DFT results

1. baddeleyite-type NbNO [P21/c], +3% uniaxial strain along [001]: HSE06@PBE computed band gap 2.99 eV; vs measured: NbNO (P21/c): optical gap 2.1 eV (at an unstated temperature, on a film)
2. Zr3SiO8 [P2/m]: GW (G₀W₀@PBE) computed band gap 4.34 eV
3. ZrSi5N8 [I-4, #82], same cell size and shape as GeSi5N8: PBE0@PBE computed band gap 5.65 eV
4. c-elemental silicon: PBEsol computed band gap 0.46 eV; vs measured: band gap 1.1 eV (bulk)
5. Ga3AlAs3Bi [Pm]: RPBE+D3 computed band gap 0.00 eV
6. Ga5InN6 [P3m1, #156]: r2SCAN0 computed band gap 2.76 eV
7. WCrO6 [P4/mbm, #127]: PBEsol computed band gap 0.00 eV
8. Ga2AlN3 [Immm, #71], uniaxial [100] strain of -3%: HSE06@PBE computed band gap 2.41 eV; vs measured: Ga2AlN3 (alloy, P63mc): band gap 4.09 eV (film, photoluminescence peak)
9. Li2TaNbO6 [R3, #146]: PBE computed band gap 3.46 eV
10. BaSrNiWO6 [F-43m, #216], uniaxial [001] strain of +1.6%: HSE06 computed band gap 4.04 eV
11. In2AlGaO6 [R3, #146]: HSE06@PBE computed band gap 3.47 eV
12. La6PbSn [P4/mmm, #123]: PBE computed band gap 0.00 eV
13. Sb2SSeTe [R3m, #160], -0.75% (0001) biaxial strain: GW (G₀W₀@PBE) (remark: doubtful: the step to a band edge, which was taken from another method's bands, may not hold here) computed band gap 0.31 eV
14. Al4Se3S [P3m1], +2.4% biaxial strain in the (0001) plane: PBE+D3 computed band gap 1.03 eV
15. zinc-blende ZnS, +2.4% biaxial strain parallel to (001), zero out-of-plane strain: LDA computed band gap 1.85 eV; vs measured: unstrained ZnS (sphalerite, F-43m): band gap 3.6 eV (at Γ)
16. W2SSe3 [P-3m1, #164]: HSE06@PBE computed band gap 1.07 eV
17. InAl5N6 [P3m1, #156]: HSE06 computed band gap 2.63 eV
18. gallium(III) antimonide-I: PBE0 computed band gap 0.93 eV; vs measured: band gap 0.81 eV (zincblende, 4 K)
19. 1T-stannic selenide: PBE+D3(BJ) computed band gap 0.34 eV; vs measured: band gap 1.21 eV (1T layered hexagonal (trigonal), 77.6 K, scanning tunneling spectroscopy)
20. AlB7N8 [Imm2]: LDA computed band gap 2.06 eV
21. WMoSeTe3 [P3m1, #156], +1% biaxial strain parallel to (0001), zero out-of-plane strain: GW (G₀W₀@PBEsol) computed band gap 0.86 eV
22. Al4AsPSb2 [Pm, #6], at a pressure of 4.5 GPa: GW (G₀W₀@PBE) computed band gap 1.11 eV
23. hexagonal-diamond germanium, +2.4% (10-10) biaxial strain: HSE06 (remark: doubtful: the step to a band edge, which was taken from another method's bands, may not hold here) computed band gap 0.00 eV
24. Sc2GaAlN4 [P3m1, #156]: PBEsol computed band gap 2.64 eV
25. w-boron nitride, uniaxial [0001] strain of +2%: PBE0+D4 computed band gap 7.26 eV; vs measured: unstrained BN (h-BN, P63/mmc): band gap 6.1 eV
26. Mo2S3Se [P3m1, #156], +1% strain along the [11-20] axis, no transverse cell relaxation: LDA computed band gap 0.61 eV; vs measured: Mo2S3Se (alloy, P63/mmc): optical gap 1.79 eV (1 layer, photoluminescence)
27. MoSeTe [P63mc, #186]: HSE06@PBE computed band gap 0.94 eV
28. Ga3InN4 [R-3m, #166], at a pressure of 20 GPa: PBE computed band gap 1.00 eV; vs measured: Ga3InN4 (alloy, P63mc): band gap 2.55 eV (film, 105 nm, 295 K, optical transmission)
29. Na5LiF6 [C2/m, #12]: HSE06@PBE computed band gap 8.49 eV
30. Ni3CuAl4 [R-3m, #166]: rVV10 computed band gap 0.00 eV
31. CuBr [Pa-3], at 6 GPa: LAK computed band gap 1.20 eV; vs measured: CuBr (cubic, F-43m) at ambient pressure: band gap 2.94 eV (300 K, direct)
32. TaVNb2O10 [Cm, #8], at a pressure of 5 GPa: vdW-DF-cx (remark: doubtful: the cells may differ in a second way, such as a distortion that only some of them made, so their differences needn't come from the stated change) computed band gap 1.30 eV